Calculated properties

According to r2SCAN+rVV10, Cs3AlO3 [C2/m] has a calculated band gap of 3.2 eV. According to GGA-PBE, AuCu3-type PrSn3 has a density ρ of 7.45 g/cm^3 and a total density of states (TDOS) at EF of 0.66 per eV per atom. According to GGA-PBE, KSbO2 [C2/c] has an atomic volume of 20 Å³/atom. According to r2SCAN+U+rVV10, NaMnRuBr6 [P312] has a largest atomic magnetic moment of 4.55 Bohr magnetons, a spontaneous magnetization of 0.00 T and an energy of the lowest non-ferromagnetic order relative to the ferromagnetic state of -1.6 meV per magnetic atom. According to r2SCAN+rVV10, Tl5AsS4 [Cm] has a formation energy per atom of -0.4 eV/atom. At the r²SCAN level, NaFeF4 [P21/c] shows a density ρ of 3.36 g/cm^3, an energy relative to the most stable decomposition products of -6 meV/atom and a cohesive energy Ec of 4.32 eV/atom. In the lab, NaFeF4 (NaNbO2F2 type, P21/c) shows a density of 3.28 g/cm³ (single crystal, measured density). According to r²SCAN, BaPdBi [Pnma] has an atomic volume of 29 Å³/atom. According to r2SCAN+rVV10, CoFeMoO6 [P-421m] has a density ρ of 5.74 g/cm^3, an energy relative to the most stable decomposition products of 47 meV/atom and a cohesive energy Ec of 5.42 eV/atom. According to r2SCAN+D4, CH3BF2 [P21/m] has a formation energy per atom of -1.3 eV/atom. At the r2SCAN+U level, Ni4FeO5 [I4/m] shows a formation energy per atom of -1.3 eV/atom. According to vdW-DF3-opt2, Mg4O3(OH)2 [P-3m1] has a vacuum-level shift from one side of a freestanding layer to the other of 0.00 eV. At the r2SCAN+rVV10 level, CdMoO3(SeO3) [P2_1] shows a density ρ of 5.24 g/cm^3, an energy relative to the most stable decomposition products of 41 meV/atom and a cohesive energy Ec of 4.55 eV/atom. At the GGA-PBE level, FeGeAs2 [I-42d] shows a largest atomic magnetic moment of 2.48 Bohr magnetons, a spontaneous magnetization of 0.00 T, an absolute DOS spin polarization at EF of 0.0 % and an energy of the lowest non-ferromagnetic order relative to the ferromagnetic state of -147 meV per magnetic atom. According to r2SCAN+U, Ba4Mn2Nb2O11 [Pm] has a net magnetic moment μ of 0.0 μB/atom. At the r²SCAN level, CsYCdS3 [R3m] shows a formation energy per atom of -1.7 eV/atom. At the r2SCAN+rVV10 level, Nd2GeS [I4_1/amd] shows an atomic volume of 26 Å³/atom. At the GGA-PBE level, BaTm2O4 [Fd-3m] shows a formation energy per atom of -3.3 eV/atom. At the GGA-PBE level, Sm2RhAg [Fm-3m] shows an atomic volume of 23 Å³/atom. According to r²SCAN, Ca11La7Os2 [Amm2] has a net magnetic moment μ of 0.0 μB/atom. According to r2SCAN+rVV10, pyrophanite (MnTiO3) [R-3] has an atomic volume of 11 Å³/atom. Measurements on MnTiO3 (R-3) find a volume of 10.89 Å³/atom (diffraction). At the r2SCAN+U level, Ag2RuVO6 [R-3] shows an atomic volume of 12 Å³/atom. According to r²SCAN, Mn9Be5Si13 [I4mm] has a formation energy per atom of -0.3 eV/atom. According to r²SCAN, V3Os2Be2 [Cmm2] has a density ρ of 10.70 g/cm^3, a cohesive energy Ec of 5.65 eV/atom and a total density of states (TDOS) at EF of 0.81 per eV per atom. According to HSEsol, CaCu2TeBr2 [P2_1/c] has a calculated band gap of 0.5 eV.